Simulation summary

- cubic HfO2 (space group Fm-3m): r²SCAN second-order elastic constant C44 75.14 GPa, Poisson's ratio (Voigt–Reuss–Hill average) 0.305, longitudinal wave speed cL in a polycrystal 6.366 km/s, transverse sound velocity vt of the polycrystalline aggregate 3.372 km/s, Debye temperature from elastic constants 510.4 K [observed: HfO2 (P21/c): Debye temperature 484 K (polycrystal, from elastic constants, from sonic-resonance elastic moduli); HfO2 (phase not stated): Poisson's ratio 0.25 (bulk value)]
- trigonal TiMoC (space group P3m1): SevenNet-l3i5 (machine-learned potential) second-order elastic constant C44 80.38 GPa, Poisson's ratio (Voigt–Reuss–Hill average) 0.322, longitudinal wave speed cL in a polycrystal 6.803 km/s, transverse sound velocity vt of the polycrystalline aggregate 3.488 km/s, Debye temperature from elastic constants 498.6 K
- tetragonal CoPt2Cu (space group I-4m2): SevenNet-l3i5 (machine-learned potential) second-order elastic constant C44 78.21 GPa, Poisson's ratio (Voigt–Reuss–Hill average) 0.401
- rhombohedral ordered Hf0.6Zr0.4N (space group R-3m): MACE-MPA-0 (machine-learned potential) second-order elastic constant C44 151.4 GPa, Poisson's ratio (Voigt–Reuss–Hill average) 0.287, longitudinal wave speed cL in a polycrystal 6.306 km/s, transverse sound velocity vt of the polycrystalline aggregate 3.444 km/s, Debye temperature from elastic constants 500.9 K
- tetragonal TiO2 (space group P42/mnm), on the lattice of SnO2: MACE-MPA-0 (machine-learned potential) second-order elastic constant C44 66.50 GPa, Poisson's ratio (Voigt–Reuss–Hill average) 0.200, longitudinal wave speed cL in a polycrystal 6.954 km/s, transverse sound velocity vt of the polycrystalline aggregate 4.258 km/s, Debye temperature from elastic constants 602.5 K [observed: unstrained TiO2 (rutile, P42/mnm): C44 123.9 GPa (single crystal), Poisson's ratio 0.27, longitudinal speed of sound 9.26 km/s (polycrystal, Hill average from single-crystal data), transverse speed of sound 5.14 km/s (polycrystal, Hill average from single-crystal data), Debye temperature 760 K]
- InGaAlP3 (space group P3m1): MACE-MPA-0 (machine-learned potential) second-order elastic constant C44 32.21 GPa, Poisson's ratio (Voigt–Reuss–Hill average) 0.296, Vickers hardness (empirical model) 5.755 GPa, longitudinal wave speed cL in a polycrystal 5.952 km/s, transverse sound velocity vt of the polycrystalline aggregate 3.205 km/s, Debye temperature from elastic constants 376.2 K
- trigonal AuScSe2 (space group P3m1): PET-MAD-S 1.6 (machine-learned potential) second-order elastic constant C44 7.77 GPa
- MgGeO3 (space group R-3), on the lattice of MgTiO3: rigid-ion Morse (force field) second-order elastic constant C44 42.66 GPa, Poisson's ratio (Voigt–Reuss–Hill average) 0.279, longitudinal wave speed cL in a polycrystal 7.042 km/s, transverse sound velocity vt of the polycrystalline aggregate 3.901 km/s, Debye temperature from elastic constants 589.6 K [observed: unstrained MgGeO3 (ilmenite structure, R-3): longitudinal speed of sound 7.97 km/s (polycrystal), transverse speed of sound 4.21 km/s (polycrystal)]
- trigonal Ba2SrTi3O9 (space group P-3m1): rigid-ion Morse (force field) second-order elastic constant C44 76.98 GPa
- CuInSn (space group P3m1): PET-OMat-S (machine-learned potential) second-order elastic constant C44 17.17 GPa, Poisson's ratio (Voigt–Reuss–Hill average) 0.444, longitudinal wave speed cL in a polycrystal 2.777 km/s, transverse sound velocity vt of the polycrystalline aggregate 0.884 km/s, Debye temperature from elastic constants 107.2 K
- rhombohedral Sn5Ge6Si3 (space group R3m): GFN1-xTB (tight binding) second-order elastic constant C44 18.17 GPa, Poisson's ratio (Voigt–Reuss–Hill average) 0.364, Vickers hardness (empirical model) 2.828 GPa, longitudinal wave speed cL in a polycrystal 4.213 km/s, transverse sound velocity vt of the polycrystalline aggregate 1.945 km/s, Debye temperature from elastic constants 218.3 K
- BiF3 (space group Pm-3m): GGA-PBEsol second-order elastic constant C44 6.37 GPa, Poisson's ratio (Voigt–Reuss–Hill average) 0.346
- rhombohedral TaNiSi4 (space group R-3m): MACE-MPA-0 (machine-learned potential) second-order elastic constant C44 94.36 GPa
- rhombohedral Co3PtSi4 (space group R3): GFN1-xTB (tight binding) second-order elastic constant C44 57.68 GPa
- rhombohedral YGaO3 (space group R32): SevenNet-l3i5+D3(BJ) (machine-learned potential) second-order elastic constant C44 57.07 GPa, Poisson's ratio (Voigt–Reuss–Hill average) 0.332, longitudinal wave speed cL in a polycrystal 6.615 km/s, transverse sound velocity vt of the polycrystalline aggregate 3.321 km/s, Debye temperature from elastic constants 481.2 K
- trigonal TiPd3Al2 (space group P-3m1): PET-OMat-S (machine-learned potential) second-order elastic constant C44 37.11 GPa
- Cs2NaI3 (space group P-3m1): PET-MAD-S 1.6 (machine-learned potential) second-order elastic constant C44 9.39 GPa
- trigonal HfMo3N4 (space group P-3m1): PET-OMAD-S (machine-learned potential) second-order elastic constant C44 231.7 GPa, Poisson's ratio (Voigt–Reuss–Hill average) 0.261, longitudinal wave speed cL in a polycrystal 7.269 km/s, transverse sound velocity vt of the polycrystalline aggregate 4.137 km/s, Debye temperature from elastic constants 631.0 K
- rhombohedral ordered GeS0.5Se0.5 (space group R-3m): MACE-MPA-0 (machine-learned potential) second-order elastic constant C44 52.42 GPa, Poisson's ratio (Voigt–Reuss–Hill average) 0.286, longitudinal wave speed cL in a polycrystal 4.680 km/s, transverse sound velocity vt of the polycrystalline aggregate 2.564 km/s, Debye temperature from elastic constants 306.3 K
- tetragonal Ca2AuScO4 (space group P4/mmm): MACE-MPA-0 (machine-learned potential) second-order elastic constant C44 6.28 GPa
- tetragonal YScN2 (space group P4/mmm): LDA (remark: doubtful) second-order elastic constant C44 147.7 GPa, Poisson's ratio (Voigt–Reuss–Hill average) 0.199, longitudinal wave speed cL in a polycrystal 8.611 km/s, transverse sound velocity vt of the polycrystalline aggregate 5.278 km/s, Debye temperature from elastic constants 747.1 K
- rhombohedral TlAlSSe (space group R3m): SevenNet-l3i5 (machine-learned potential) second-order elastic constant C44 17.33 GPa, Poisson's ratio (Voigt–Reuss–Hill average) 0.304, longitudinal wave speed cL in a polycrystal 3.446 km/s, transverse sound velocity vt of the polycrystalline aggregate 1.827 km/s, Debye temperature from elastic constants 214.3 K
- AuCu3-type YSn3 (space group Pm-3m), on the lattice of YIn3: GGA-PBE second-order elastic constant C44 33.50 GPa, Poisson's ratio (Voigt–Reuss–Hill average) 0.364, longitudinal wave speed cL in a polycrystal 3.658 km/s, transverse sound velocity vt of the polycrystalline aggregate 1.690 km/s, Debye temperature from elastic constants 193.4 K [observed: unstrained YSn3 (Pm-3m): Debye temperature 210 K (calorimetric)]
- rhombohedral ordered Hf0.25Zr0.75O2 (space group R-3m): MACE-MPA-0 (machine-learned potential) second-order elastic constant C44 158.9 GPa
- GeHf5N8 (space group I-4): PET-OMat-S (machine-learned potential) (remark: doubtful: the cell is unstable against strain in DFT) second-order elastic constant C44 70.20 GPa, Poisson's ratio (Voigt–Reuss–Hill average) 0.370
- trigonal In3As2P (space group P3m1): PBE+D3 (remark: doubtful) second-order elastic constant C44 22.46 GPa, Poisson's ratio (Voigt–Reuss–Hill average) 0.301, Vickers hardness (empirical model) 3.800 GPa, longitudinal wave speed cL in a polycrystal 4.136 km/s, transverse sound velocity vt of the polycrystalline aggregate 2.206 km/s, Debye temperature from elastic constants 241.3 K
- hexagonal Zr6AgGa2 (space group P-62m): SevenNet-0 (machine-learned potential) second-order elastic constant C44 19.99 GPa, Poisson's ratio (Voigt–Reuss–Hill average) 0.447, longitudinal wave speed cL in a polycrystal 4.088 km/s, transverse sound velocity vt of the polycrystalline aggregate 1.269 km/s, Debye temperature from elastic constants 155.5 K
- trigonal ordered Mg0.5Cd0.5Se (space group P3m1): PET-OMat-S (machine-learned potential) second-order elastic constant C44 14.43 GPa
- wurtzite InP (space group P63mc): GFN1-xTB (tight binding) second-order elastic constant C44 20.26 GPa, Poisson's ratio (Voigt–Reuss–Hill average) 0.335, Vickers hardness (empirical model) 3.782 GPa, longitudinal wave speed cL in a polycrystal 4.723 km/s, transverse sound velocity vt of the polycrystalline aggregate 2.351 km/s, Debye temperature from elastic constants 262.7 K [observed: InP (F-43m): Poisson's ratio 0.292 (isotropic average of measured elastic constants), Knoop hardness 5.4 GPa, Debye temperature 321 K; InP (zincblende, F-43m): longitudinal speed of sound 5.13 km/s (300 K), transverse speed of sound 3.103 km/s (300 K, one of two shear modes)]
- cubic ordered ZnTe0.75Se0.25 (space group P-43m): GGA-PBEsol second-order elastic constant C44 33.27 GPa
- alpha-AlF3 (space group R-3c): LDA (remark: doubtful: it relaxed to a cell whose proportions differ from the given one's by over 8%) second-order elastic constant C44 104.7 GPa
- tetragonal NbTe4 (space group P4/mcc): PET-OMat-S (machine-learned potential) second-order elastic constant C44 10.57 GPa